orthorhombic ZnSO₄·7H₂O [P2₁2₁2₁] was studied in r2SCAN0, where its bulk modulus equals 27 GPa. Heusler Ni₂MnSn was studied in revPBE, where its formation energy equals -0.17 eV per atom. In the lab, Ni2MnSn (Fm-3m) shows a formation enthalpy of -118.8 kJ/mol (298 K, direct reaction calorimetry).